Computed values

Formula; Symmetry; System; Functional; Result; experimental value
Li2AuTaTe4; Pma2; -; HSE06; calculated smallest direct band-gap energy Eg,dir 2.00 eV; -
Ta2NbVIr4Ge4; #121; (103) slab; r2SCAN; γ_surf 2.55 J m⁻²; -
Os3GaAlGe3; #81; -; r2SCAN; calculated band gap Eg 0.90 eV; -
Pd2AgCd; #139; (213) slab; r2SCAN; γ_surf 1.33 J m⁻²; -
Hg2GeS2; #115; -; r²SCAN+rVV10; K0 26 GPa; -
BeSiN2 (beryllium silicon nitride); #26; -; r2SCAN; formation energy per atom -1.40 eV atom⁻¹; -
Au6Ge5S9; #17; -; r²SCAN+rVV10; magnetic moment 0.00 μB per atom; -
Zr2Mo3Al; #194; spin-orbit: if heavy; r2SCAN; "logarithmic moment ω_log of the Eliashberg spectral function at the r2SCAN level, after any spin-orbit correction 18.2 meV; London magnetic penetration depth of the defect-free crystal (r2SCAN plus any SOC correction) 53 nm; clean-limit coherence length 182 nm; superconducting gap variation across the Fermi surface (r2SCAN, SOC-corrected where applicable) 76 %; λ⟨ω²⟩ (r2SCAN, with any SOC correction) 225 meV²"; -
CdAs2Cl2; R-3m; -; rev-vdW-DF2; magnetic moment 0.00 μB per atom; -
Ca2AsSe; R-3m; -; r2SCAN; average volume per atom 26.5 A^3/atom; -
MgHgCd2S4; #121; -; Boltzmann equation in r²SCAN+rVV10; "off-diagonal share of the phonon thermal conductivity at 300 K (r2SCAN including dispersion interactions) 5.00 %; ratio of maximum to minimum directional lattice thermal conductivity at 300 K from the Boltzmann transport equation with the r2SCAN functional 1.28; lowest principal lattice thermal conductivity at 300 K from the phonon Boltzmann equation with r2SCAN force constants 1.64 W/mK; mean phonon Γ/ω (r2SCAN+vdW, 300 K) 1.9 %; κl,avg (300 K, phonon BTE, r2SCAN) 1.95 W/mK"; -
Al2BiSb; #160; -; HSE06; calculated smallest direct band-gap energy Eg,dir 1.09 eV; -
Zr4N5; #87; -; r2SCAN; magnetic moment 0.00 μB per atom; -
Mg19BeSe20; #156; -; r²SCAN+rVV10; formation energy per atom -1.42 eV atom⁻¹; -
CsNb2O6; #227; -; r²SCAN, from the Fermi surface; mean plasma energy ħω_p 1.31 eV; -
SrSn3S4; R3; -; r²SCANh; low-frequency dielectric constant 16.0; -
RbNaMo2O4; #194; -; r²SCAN+U; "shear modulus 59 GPa; Young's modulus 150 GPa"; -
TaWO3F3; #160; -; r2SCAN; formation energy per atom -2.82 eV atom⁻¹; -
Co4Mn19S14; #115; -; r2SCAN; K0 67 GPa; -
SrSi2 (strontium disilicide); #164; -; r²SCAN+rVV10; formation energy per atom -0.44 eV atom⁻¹; SrSi2 (I41/amd): formation enthalpy = -120.9 kJ/mol (298 K, Knudsen effusion mass spectrometry and weight loss)
Li2Cu5Zn5; #156; -; r2SCAN; formation energy per atom -0.12 eV atom⁻¹; -
Cu2TiTe3; Pmmn; -; r²SCAN+rVV10; magnetic moment 0.00 μB per atom; -
LaAlSiO; P4/nmm; -; HSE06; formation energy per atom -1.72 eV atom⁻¹; -
CsRb7Mg2Bi4; Immm; temperature: 300; Boltzmann equation in PET-MAD, on a structure that the potential relaxed and DFT didn't; MLIP-predicted mean relative line width of the phonon modes at 300 K from the Peierls-Boltzmann equation 11.92 %; -